{"formula": "orthorhombic CaTiN2", "sg": "Pmmn", "xc": "r2SCANh", "volume per atom [A^3/atom]": 13.3, "experimental value": "volume 13.41 Å³/atom (293 K, diffraction)"}
{"formula": "triclinic SnP2Se2S4", "sg": "P1", "xc": "rev-vdW-DF2", "volume per atom [A^3/atom]": 23.7}
{"formula": "orthorhombic AgAu3", "sg": "Pmmn", "xc": "r²SCAN", "shear modulus of elasticity [GPa]": 25, "elastic modulus [GPa]": 70}
{"formula": "monoclinic LaTiNbO6", "sg": "C2", "xc": "r²SCAN", "formation enthalpy [eV/atom]": -3.38}
{"formula": "Fe2OF4", "sg": "P2/m", "xc": "r2SCAN+U", "highest magnetic moment on any atom [μ_B]": 3.95, "E(lowest non-FM order) − E(FM) [meV per magnetic atom]": -194}
{"formula": "triclinic Hf4Ta2O13", "sg": "P-1", "xc": "HSE", "calculated direct band gap [eV]": 5.13, "density [g/cm^3]": 10.61, "energy above the convex hull of competing phases [meV atom⁻¹]": 25}
{"formula": "tetragonal Mn2GeO4", "sg": "I-42m", "xc": "r2SCAN+U", "calculated direct band gap [eV]": 2.40}
{"formula": "monoclinic K2Ti5O8N2", "sg": "C2/m", "xc": "r2SCAN+rVV10", "density [g/cm^3]": 3.81}
{"formula": "orthorhombic CsZnPO4", "sg": "Pna2_1", "xc": "r²SCAN", "volume per atom [A^3/atom]": 16.8, "experimental value": "volume 16.83 Å³/atom (diffraction)"}
{"formula": "hexagonal TbHg3", "sg": "P6_3/mmc", "xc": "GGA-PBE", "remark": "4f moments left out", "net magnetization [μB per atom]": 0.00}
{"formula": "hexagonal UCu2Sn", "sg": "P6_3/mmc", "xc": "GGA-PBE", "highest magnetic moment on any atom [μ_B]": 2.05, "magnetization [T]": 0.00, "magnitude of the spin polarisation P at the Fermi energy [%]": 0.0, "E(lowest non-FM order) − E(FM) [meV per magnetic atom]": -70}
{"formula": "monoclinic PbCu2O3", "sg": "C2/c", "xc": "r²SCAN", "density [g/cm^3]": 7.79, "energy above the convex hull of competing phases [meV atom⁻¹]": 38, "cohesive energy Ec [eV/atom]": 4.08}
{"formula": "tetragonal Li3TaO4", "sg": "P4/mmm", "xc": "r²SCAN", "density [g/cm^3]": 5.00, "energy above the convex hull of competing phases [meV atom⁻¹]": 232, "cohesive energy Ec [eV/atom]": 5.48}
{"formula": "tetragonal RaBa2TiS5", "sg": "I4/mcm", "xc": "r2SCAN+rVV10", "formation enthalpy [eV/atom]": -2.21}
{"formula": "trigonal SrCaIn4P4", "sg": "P-3m1", "xc": "HSEsol", "volume per atom [A^3/atom]": 24.8}
{"formula": "orthorhombic BaEr6Ir2Po2", "sg": "Imm2", "case": "element: F", "xc": "the filling of voids (a learned potential's choice of filling)", "number of F atoms inserted per formula unit": 2}
{"formula": "Heusler Ni2MnSn", "sg": "Fm-3m", "xc": "r²SCAN", "density [g/cm^3]": 8.86, "cohesive energy Ec [eV/atom]": 4.19, "D(EF) [per eV per atom]": 0.50}
{"formula": "orthorhombic Na2CuAs", "sg": "Cmcm", "xc": "HSEsol", "net magnetization [μB per atom]": 0.00}
{"formula": "MnAuF6", "sg": "P-1", "xc": "r2SCAN+U", "density [g/cm^3]": 5.53, "energy above the convex hull of competing phases [meV atom⁻¹]": 22}
{"formula": "orthorhombic Rb2NaIrO5", "sg": "Fmm2", "xc": "r²SCAN", "formation enthalpy [eV/atom]": -1.27}
{"formula": "double perovskite La2MgPtO6", "xc": "HSE", "calculated Eg [eV]": 3.90}
{"formula": "rhombohedral TlAl5Cr2O12", "sg": "R-3", "xc": "r2SCAN+rVV10", "shear modulus of elasticity [GPa]": 63, "elastic modulus [GPa]": 148}
{"formula": "tetragonal RhV2O6", "sg": "P4_2/mnm", "case": "double counting: following, kelvin: 600", "xc": "PBEsol+DMFT at 600 K", "magnetic-ion character at the poorer band edge in DMFT, set to 0 if gapless or if a wide band determines the gap [%]": 0.0}
{"formula": "tetragonal SrTcRhSi2", "sg": "P4/nmm", "xc": "r²SCAN", "shear modulus of elasticity [GPa]": 63, "elastic modulus [GPa]": 152}